Calculated properties

orthorhombic lanthanum aluminium oxide (Imma, #74), neutral missing oxygen atom (v_O) (site 1 of 2), 40-atom host supercell, chemical potentials taken from the elemental phases
functional: PBEsol
ΔE_f: 6.38 eV

InGaZnO4 (R3m), Ge substituting for In, 1 in 4
functional: PBEsol
a-axis lattice constant: 3.291 angstrom
unit-cell edge length c: 25.84 angstrom
average distance from the impurity site to the 6 nearest atoms: 1.982 angstrom
volume change per atom: -1.406 %

orthorhombic Ag₂PdO₂ (silver palladium oxide) (Immm, #71)
functional: PBE
V/N: 14.3 A^3/atom
expt.: volume = 13.56 Å³/atom (diffraction)

ReO3-type tungstia, neutral interstitial hydrogen (Hᵢ), 32 atoms/cell
functional: revPBE
total magnetic moment per cell: 1 μ_B
maximum site-projected spin moment: 0.892 μ_B

trigonal LiCuClBr (P3m1, #156), (112̄0) surface plane, d_slab = 3.9 Å
functional: r²SCAN+D3(BJ)
conduction band minimum below the vacuum level: 2.29 eV

rhombohedral ordered Mg₂Si₀.₅Ge₀.₅ (R3̄m, #166), (112̄0) surface plane, d_slab = 9.0 Å
functional: HSE06
E_vac − E_VBM: 4.03 eV

tetragonal ordered Na₀.₅Li₀.₅Ba₀.₇₅Sr₀.₂₅H₃ (P4̄m2, #115), neutral barium antisite on the sodium site (Ba_Na), 40-atom host supercell, chemical potentials taken from the elemental phases
functional: PBE
ΔE_f: 2.31 eV

ReMoO6 (P4/mmm)
functional: r2SCAN
V/N: 13.4 A^3/atom

rock-salt hafnium(III) nitride, carbon substitutional on nitrogen (C_N), 1-in-16 replacement
functional: PBE
substitution energy E_sub: 0.93 eV

wurtzite indium monophosphide, (101̄0) surface plane, d_slab = 10.9 Å
functional: HSE06@PBE
theoretical band gap: 1.56 eV
expt.: InP (P63mc): band gap = 1.42 eV (nanostructure, 300 K, photoluminescence)

triclinic ordered Sn₀.₂₅Ge₀.₂₅Si₀.₅O₂ (P1, #1)
functional: MACE-MPA-0+D3(BJ) (machine-learned potential)
ω_max(Γ) of the simulation cell: 1114 cm⁻¹

monoclinic HfTeS₂ (P2₁/m, #11), neutral missing tellurium atom (v_Te), 32 atoms/cell
functional: r²SCAN+D3(BJ)
remark: doubtful: the average over energy may be far from the value at the Fermi level itself, and can even change the other way
density of states N(E) averaged over approximately E_F ± 0.4 eV: 0.034 states/eV per atom

In3GaPSb2As (Pmm2)
functional: r2SCAN
ω_max(Γ) of the simulation cell: 301.2 cm⁻¹
enthalpy of mixing ΔH_mix from the Pmm2 end members In₃GaPAs₃ and In₃GaPSb₃: 27.80 meV/atom

triclinic ScGaGeSiO₇ (P1, #1)
functional: optB86b-vdW
theoretical band gap: 4.00 eV

monoclinic Hg₃O₂Cl₂ (P2₁/c, #14), (001) surface plane, d_slab = 16.0 Å
functional: PBE
remark: doubtful: the cells may differ in a second way, such as a distortion that only some of them made, so their differences needn't come from the stated change
surface energy γ: -0.08 J/m2

hexagonal CrMo₃C₂N₂ (P6̄m2, #187), (112̄0) surface plane, d_slab = 4.2 Å
functional: r2SCAN
remark: doubtful
electron work function: 4.05 eV

monoclinic In₃Al₃SbP₃As₂ (Cm, #8)
functional: PBE
theoretical band gap: 0.54 eV

Mg2PtSi (P63/mmc), (10-10) surface, 7.4 Å film
functional: LDA
remark: doubtful
density of states N(E) averaged over approximately E_F ± 0.2 eV: 0.454 states/eV per atom

HfZrO4 (Pmmn), (010) surface, 3.5 Å film
functional: PBE
conduction band minimum below the vacuum level: 2.22 eV

monoclinic PdNiGe₂ (palladium nickel germanide) (P2₁/m, #11)
functional: PBE
density of states N(E) averaged over approximately E_F ± 0.2 eV: 0.349 states/eV per atom

trigonal GaAlBAs₃ (P3m1, #156), indium substitutional on gallium (In_Ga), 1-in-9 replacement
functional: PBE
substitution energy E_sub: 0.77 eV

3R graphite (carbon), 2D form, 1 ML
functional: vdW-DF-C09
cleavage energy E_cl: 0.86 J/m2

TiNbO4 (I-4m2), (100) surface, 5.9 Å film
functional: PBEsol
electron work function: 3.67 eV

AuCu (P-6m2), (11-20) surface, 7.1 Å film
functional: PBE
electron work function: 4.78 eV

HfZr2TiN4 (P4/mmm)
functional: PW91
density of states N(E) averaged over approximately E_F ± 0.4 eV: 0.399 states/eV per atom

In2Te5 (Cmc21), sheet, 2 layers
functional: PBE+D3
theoretical smallest direct gap: 1.048 eV

Pb3STe2 (P-3m1), (10-10) surface, 3.9 Å film
functional: PBE
remark: doubtful: the gap is so narrow that the bands may be crossed or inverted
theoretical band gap: 0.02 eV

1T-tantalum(IV) selenide, 2D form, N = 3 layers
functional: r2SCAN
electron work function: 4.83 eV
expt.: TaSe2 (P63/mmc): work function = 5.5 eV (film, 4 layers, in-situ ultraviolet photoemission)

germanium, (111) surface plane, hydrogen-terminated film, 16.6 Å thick
functional: PBE
E_vac − E_VBM: 4.42 eV

orthorhombic strontium hafnium oxide (Pnma, #62), phosphorus substitutional on oxygen (P_O) (site 2 of 2), doped with 4.17% phosphorus
functional: PBEsol
total magnetic moment per cell: 1 μ_B
maximum site-projected spin moment: 0.306 μ_B

c-sodium tetrathiophosphate, (001) surface plane, d_slab = 6.9 Å
functional: PBE+D3(BJ)
theoretical band gap: 2.68 eV
expt.: bulk Na3PS4 (P-421c): band gap = 4.05 eV (powder, UV-vis diffuse reflectance)

orthorhombic Mo₂WO₉ (molybdenum tungsten oxide) (Cmmm, #65)
functional: r²SCAN+rVV10
remark: doubtful: the gap is so narrow that the bands may be inverted
hole conductivity effective mass (directional harmonic mean): 1.831 m0